formula	space group	functional	bulk modulus [GPa]	observed
Al3As2Sb	P3m1	GGA-PBEsol	64	-
cubic cobalt (Co)	No. 225	PET-OMat-S (machine-learned potential)	169	bulk modulus 182 GPa (300 K)